{"formula": "InGa₂As₃", "sg": "Imm2, No. 44", "case": "uniaxial [001] strain of +3%", "xc": "SevenNet-0 (machine-learned potential)", "atomic volume [Å3/atom]": 25.9}
{"formula": "ScInN₂", "sg": "P4/nmm, No. 129", "xc": "AM05", "electron band mass [m₀]": 0.30}
{"formula": "MgCuGe₂O₄", "sg": "Pm, No. 6", "xc": "PBE", "E_form [eV/atom]": -1.26}
{"formula": "WZ AlAs", "xc": "PBEsol+D3(BJ)", "c33 [GPa]": 152.8, "c44 [GPa]": 30.31, "ν (Hill average)": 0.289, "calculated Vickers hardness (empirical relation) [GPa]": 5.692, "longitudinal sound velocity v_l (polycrystalline) [km s⁻¹]": 5.795, "polycrystalline transverse sound velocity [km s⁻¹]": 3.155, "lab value": "AlAs (F-43m): longitudinal speed of sound = 5.7 km/s (approximate, derived from GaAs/AlAs superlattice line frequencies with elastic model, along growth axis, Raman folded acoustic phonons); AlAs (zincblende, F-43m): Poisson's ratio = 0.3, Vickers hardness = 5 GPa"}
{"formula": "Sr₂ZrTiO₆", "sg": "Fm-3m, No. 225", "case": "-1% (111) biaxial strain", "xc": "PBEsol", "E(ε) − E(0) [meV/atom]": 2.744, "average in-plane stress (tensile positive) [GPa]": -3.189}
{"formula": "Ga₂AlSbAs₂", "sg": "I-4m2, No. 119", "xc": "LDA", "remark": "without LO-TO splitting", "highest Γ-point phonon frequency [1/cm]": 363}
{"formula": "beta-Co", "xc": "LDA", "electronic DOS in a window of about ±0.2 eV centered on the Fermi energy [states/eV per atom]": 1.096, "average v_F [10⁵ m/s]": 3.947, "spin polarisation near the Fermi level [%]": -73.54, "VRH shear modulus G [GPa]": 124.4, "Young's modulus (Voigt–Reuss–Hill average) [GPa]": 323.1, "c11 [GPa]": 368.3, "lab value": "Young's modulus = 199.7 GPa (β (fcc), 298 K), C11 = 225 GPa (298 K); Co (P63/mmc): shear modulus = 76.532 GPa"}
{"formula": "ScBiTi₂O₆", "sg": "R3, No. 146", "xc": "PBE", "D_calc [g/cm³]": 6.088, "average nearest-neighbour interatomic distance [Å]": 2.067, "a [Å]": 5.440, "lattice constant c [Å]": 14.23, "⟨d_NN⟩ (Ti site, 3-fold coordination) [Å]": 2.019}
{"formula": "Cs2SnClI5", "sg": "I4mm", "case": "at 1 GPa", "xc": "PET-OMat-S (machine-learned potential)", "remark": "without LO-TO splitting", "highest Γ-point phonon frequency [1/cm]": 246}
{"formula": "TiN", "sg": "Fm-3m", "case": "on the lattice of ScN", "xc": "LAK", "electronic DOS in a window of about ±0.2 eV centered on the Fermi energy [states/eV per atom]": 0.557, "average v_F [10⁵ m/s]": 5.716}
{"formula": "Zr₂Au₃In₃", "sg": "Amm2, No. 38", "xc": "PBEsol", "theoretical energy band gap [eV]": 0.00}
{"formula": "GeSb₂SeTe₃", "sg": "R3m, No. 160", "xc": "rev-vdW-DF2", "E_form [eV/atom]": -0.16}
{"formula": "MgZnSi2N4", "sg": "Pc", "case": "+2% biaxial strain in the (001) plane, other dimensions held", "xc": "PBE", "electron band mass [m₀]": 0.32}
{"formula": "Ti₅Nb₅Ge₆", "sg": "Amm2, No. 38", "case": "uniaxial [100] strain of +2.4%", "xc": "PBEsol", "atomic volume [Å3/atom]": 16.7}
{"formula": "PbSnF4", "sg": "C2221", "case": "-1% biaxial strain in the (010) plane", "xc": "HSE06@PBE", "theoretical E_g (direct) [eV]": 4.090, "lab value": "unstrained PbSnF4 (fluorite, Fm-3m): band gap = 3.5 eV (quenched to room temperature)"}
{"formula": "YCuOTe", "sg": "P3m1", "xc": "LAK", "electronic DOS in a window of about ±0.2 eV centered on the Fermi energy [states/eV per atom]": 0.146}
{"formula": "Cu₂ClBr", "sg": "P3m1, No. 156", "xc": "optB88-vdW", "lowest optical-branch frequency at the BZ center (negative for an imaginary mode) [1/cm]": -29.66}
{"formula": "NaLuTi2O6", "sg": "Amm2", "case": "at 7.5 GPa", "xc": "CHGNet 0.3.0 (machine-learned potential)", "atomic volume [Å3/atom]": 11.3}
{"formula": "Pd₃Cu₃Sn₂", "sg": "R-3m, No. 166", "case": "pressure: 16 GPa", "xc": "r2SCAN", "volumetric change [%]": -8.252}
{"formula": "antiperovskite Fe₃RhN", "xc": "revPBE", "net spin moment [μ_B/atom]": 1.81, "lab value": "net moment = 1.66 μB/atom (from the saturation magnetisation)"}
{"formula": "MgZnO₂", "sg": "R3m, No. 160", "case": "pressure: 12 GPa", "xc": "GW (G0W0@PBE)", "theoretical energy band gap [eV]": 3.63, "lab value": "MgZnO2 (alloy, P63mc): band gap = 4.5 eV (film)"}
{"formula": "GeSe", "case": "2D sheet, +3% in-plane biaxial strain", "xc": "HSE06", "ionization potential (IP) [eV]": 4.98}
{"formula": "ScBSe₃", "sg": "I-4m2, No. 119", "xc": "PET-MAD-S 1.6 (machine-learned potential)", "E_form [eV/atom]": -0.81}
{"formula": "LuCu₂InO₄", "sg": "P-3m1, No. 164", "xc": "MACE-MPA-0 (machine-learned potential)", "bulk elastic modulus [GPa]": 117}
{"formula": "SiNbCN", "sg": "P4/mmm, No. 123", "xc": "MACE-MPA-0 (machine-learned potential)", "VRH shear modulus G [GPa]": 78.35, "Young's modulus (Voigt–Reuss–Hill average) [GPa]": 212.2, "c11 [GPa]": 402.4, "c12 [GPa]": 138.5, "c13 [GPa]": 199.2, "c33 [GPa]": 303.4}
{"formula": "Zr₂SiGeO₈", "sg": "Pmmm, No. 47", "case": "-1% (010) biaxial strain", "xc": "rigid-ion Morse (force field)", "E(ε) − E(0) [meV/atom]": 4.740, "average in-plane stress (tensile positive) [GPa]": -7.076}
{"formula": "CdZn5S6", "sg": "P3m1", "xc": "PET-OMat-S (machine-learned potential)", "E_form [eV/atom]": -0.77}
{"formula": "BaSrZr₂O₆", "sg": "Pmm2, No. 25", "xc": "SevenNet-0 (machine-learned potential)", "atomic volume [Å3/atom]": 15.1}
{"formula": "AlYSc₂O₆", "sg": "R32, No. 155", "xc": "r2SCAN", "D_calc [g/cm³]": 4.181, "average nearest-neighbour interatomic distance [Å]": 1.942, "a [Å]": 5.416, "lattice constant c [Å]": 14.15, "⟨d_NN⟩ (Al site, 3-fold coordination) [Å]": 1.773}
{"formula": "PbFe₂SnO₆", "sg": "Fm-3m, No. 225", "xc": "PBEsol", "atomic volume [Å3/atom]": 11.0}
{"formula": "CuCl2", "case": "sheet, +3% uniaxial strain in its plane, at right angles to a shortest lattice vector, other dimensions held", "xc": "PBE", "E_vac − E_F [eV]": 6.46}
{"formula": "NiSi₃P₄", "sg": "I-42m, No. 121", "case": "pressure: 2 GPa", "xc": "PBE", "volumetric change [%]": -1.830}